DFT results

When the (0001) facet of Nb2V3Mo2 intermetallic [R-3m] (t_film = 18.7 Å) is calculated with r2SCAN, the WF is 3.79 eV. We ran PBEsol+DMFT on the neutral H interstitial (H_{i}) in indium chromium oxide (InCrO3) [R-3] (40-atom host supercell) and found that its largest local d moment surviving at long times in the paramagnet is 3.867 Bohr magnetons and its maximum instantaneous local moment of a d shell is 3.931 Bohr magnetons. When the (100) surface of CrFe5Ni6 [C2/m] (6.1 Å film) is calculated with BEEF-vdW (remark: doubtful), the WF is 5.15 eV. We ran DD-RSH-CAM on thortveitite-type scandium pyrogermanate [C2/m] and found that its calculated largest gap near EF is 8.055 eV and its calculated energy of the lowest unoccupied state relative to the highest occupied state is 8.055 eV. When Cd incorporated on the Pt sublattice (Cd_{Pt}) in fluorite-type Sn2Pt (1 of 8 replaced) is calculated with PBEsol (remark: doubtful), the density of electronic states g(E) within roughly 0.4 eV on either side of the Fermi level is 0.443 states/eV per atom. When a neutral Mn interstitial in FrMnO6At [P312] (27-atom cell, from the pure elements) is calculated with r²SCAN+rVV10 (remark: not the ground state; doubtful: it includes the strain energy of another functional's geometry), the E_f is 0.74 eV. We ran rev-vdW-DF2 on the neutral Xe interstitial (Xe_{i}) in Mg2BaAs2O8 [R-3] (52-atom host supercell) and found that its calculated largest gap near EF is 2.975 eV and its calculated energy of the lowest unoccupied state relative to the highest occupied state is 2.975 eV. We ran PBEsol on the (001) facet of Cu2Al intermetallic [I41/amd] (t_film = 16.7 Å) and found that its density of electronic states g(E) within roughly 0.2 eV on either side of the Fermi level is 0.279 states/eV per atom. We ran OFR2 on SrCuBi [P-6m2] (remark: doubtful: it includes the strain energy of another functional's geometry) and found that its E_f is -0.56 eV atom⁻¹. We ran HSE06 on the (100) facet of HfPd4In3 intermetallic [I4/mmm] (t_film = 6.9 Å) and found that its density of electronic states g(E) within roughly 0.2 eV on either side of the Fermi level is 0.349 states/eV per atom. When MnFe4PtNi2 [Cm] is calculated with optPBE-vdW, the density of electronic states g(E) within roughly 0.2 eV on either side of the Fermi level is 1.012 states/eV per atom, the spin polarization near the Fermi level is -44.66 % and the maximum local spin moment is 3.052 Bohr magnetons. When a Cd2PbSeTe2(010) slab [Cm] (t_film = 4.5 Å) is calculated with r2SCAN, the EA is 3.34 eV. We ran PBEsol on Ti5C4N [Immm] and found that its density of electronic states g(E) within roughly 0.4 eV on either side of the Fermi level is 0.209 states/eV per atom. When Ag5Cu [Cm] is calculated with PBEsol, the lowest ω_opt(Γ) (< 0 if imaginary) is 49.04 cm⁻¹. We ran r2SCAN on the (110) surface of MgAg2In [Fm-3m] (9.4 Å film) and found that its average nearest-neighbor distance ⟨dNN⟩ is 2.854 Å, its film thickness measured between the outermost atomic centers is 7.849 Å and its shortest interatomic distance is 2.840 Å. We ran HSE06 on the (001) facet of scandium gallium aluminum oxide (ScGa2AlO6) [C2/c] (t_film = 7.7 Å) and found that its average nearest-neighbor distance ⟨dNN⟩ is 1.818 Å, its film thickness measured between the outermost atomic centers is 6.818 Å and its shortest interatomic distance is 1.744 Å. We ran SOGGA on Ag incorporated on the Mn sublattice (Ag_{Mn}) (site 1 of 2) in manganese iron tantalum oxide (Mn2FeTaO6) [R3] (1 of 8 replaced) and found that its net magnetic moment of the simulation cell (spin only) is 16 Bohr magnetons and its maximum local spin moment is 4.349 Bohr magnetons. When a neutral Au-on-Ni antisite defect (Au_{Ni}) (next to 2 Au, 4 Ni and 6 Zn) in Ni6AuZn5 intermetallic [P2/m] (24-atom host supercell) is calculated with LDA, the density of electronic states g(E) within roughly 0.4 eV on either side of the Fermi level is 0.398 states/eV per atom. We ran HSE06 on iron gallium germanide (Fe15GaGe4) [P4/mmm] and found that its E_f is -0.12 eV atom⁻¹. When a neutral vacant Y site (Va_{Y}) (8-fold site) in Y4Rh3Au intermetallic [P4/mmm] (32-atom host supercell) is calculated with r²SCAN+SOC, the density of electronic states g(E) within roughly 0.4 eV on either side of the Fermi level is 0.519 states/eV per atom. When an ordered InGaS1.5Se1.5(100) slab [C2] (t_film = 9.5 Å) is calculated with HSE06, the calculated Eg is 1.51 eV. We ran r²SCAN+D3(BJ) on ordered GaSe0.125S0.875 [Cm] and found that its V/N is 21.8 Å3/atom. When the (100) surface of Zr4Ag3 [I4/mmm] (5.0 Å film) is calculated with LDA, the WF is 3.27 eV. We ran PBEsol+DMFT on Mn incorporated on the Co sublattice (Mn_{Co}) in L21 AlCo2Ta (1 of 16 replaced) and found that its largest local d moment surviving at long times in the paramagnet is 0.743 Bohr magnetons and its maximum instantaneous local moment of a d shell is 1.797 Bohr magnetons. When a nanosheet of Sb6S2Se2Te5 [C2/m] (1 monolayer) is calculated with HISS (remark: doubtful: this k-mesh is coarse for a metal), the EA is 4.34 eV. When Br substituting for I (next to 3 Cs, 1 In and 2 Rb) in Cs2RbInI4 [P2/m] (1 in 16) is calculated with DSH, the calculated largest gap near EF is 4.920 eV and the calculated energy of the lowest unoccupied state relative to the highest occupied state is 4.920 eV. We ran r2SCAN on the (001) surface of Sc3Zn4Al2 [C2/m] (14.5 Å film) and found that its surface energy is 1.24 J m⁻². Experiment gives In3Al2P5 (alloy, P63mc) a band gap of 2.23 eV (nanostructure, 300 K, photoluminescence). We ran MS0 on the (100) surface of In3Al2P5 [C2] (9.0 Å film) and found that its calculated lowest direct band-gap energy E_dir is 0.640 eV. When the (100) facet of FeSO4 (ferrous sulfate) [Pmn21] (t_film = 5.9 Å) is calculated with HSE06 (remark: not the ground state; doubtful: the result may have an error that comes from the set-up or the analysis), the maximum local spin moment is 3.540 Bohr magnetons. When the (10-10) surface of LaPdCd [P-62m] (13.2 Å film) is calculated with PET-OMat-S (machine-learned potential), the surface energy is 0.92 J m⁻². We ran HSE06 on the (11-20) surface of MgSn4Te5 [R-3m] (6.6 Å film) and found that its calculated lowest direct band-gap energy E_dir is 0.332 eV. When a neutral As-on-Ga antisite defect (As_{Ga}) (site 1 of 3) in indium gallium aluminum arsenide (InGa3Al2As6) [Pm] (pure-element reservoirs, 48-atom supercell) is calculated with r2SCAN, the E_f is 2.21 eV.